r2SCAN+U predicts that LiFe5O8 (R3m) has a calculated band gap of 1.40 eV. In experiments on Li0.5Fe2.5O4 (alloy, spinel), the optical gap is 2.4 eV (absorption edge, (111) epitaxial film on Al2O3 (0001)).

r2SCAN+rVV10 gives PdCs2 (Pnma, #62) (no spin) a calculated band gap of 1.26 eV.

r2SCAN+U predicts that FeCl2F (Fddd, #70) has a calculated band gap of 2.35 eV.

r2SCAN+U predicts that Tc2W2Pb3O13 (Fmm2, #42) has a calculated band gap of 0.00 eV.

HSE06 gives CdYCsSe3 (Cmcm, #63) a calculated band gap of 3.11 eV. As measured, it has an optical gap of 2.54 eV (for light along the 11.1 Å axis, at an unstated temperature, by optical absorption, on a single crystal).

r2SCAN+rVV10 predicts that SrRa2I6 (P-3m1, #164) has a calculated band gap of 3.83 eV.

r2SCANh gives NaInS2 (R-3m) a calculated band gap of 2.91 eV. As measured, NaInS2 (R-3m) has a band gap of 2.3 eV.

HSE06 predicts that TiAg2Br6 (P-31m, #162) has a calculated band gap of 1.69 eV.

r²SCAN predicts that AuNa2Sb (Cmcm, #63) has a calculated band gap of 0.54 eV.

DD-r2SCANH with spin-orbit coupling gives Lu2BaS4 (Cmcm, #63) a calculated band gap of 2.55 eV.

PBE predicts that Pt3LiNa2 (P63/mmc, #194) has a calculated band gap of 0.00 eV.

HSE06 gives Tl5Te2Cl (I4/mcm, #140) a calculated band gap of 0.22 eV.

HSE06 gives iron antimonate (FeSbO4) (Pnc2, #30) a calculated band gap of 3.48 eV.

HSE06+D3 gives Pd3KO6 (C2/m, #12) a calculated band gap of 2.01 eV.

HSEsol gives PdRb2I4Br2 (I4/mmm, #139) a calculated band gap of 0.43 eV.

r²SCAN predicts that Pt2MnAl (Fm-3m) has a calculated band gap of 0.00 eV.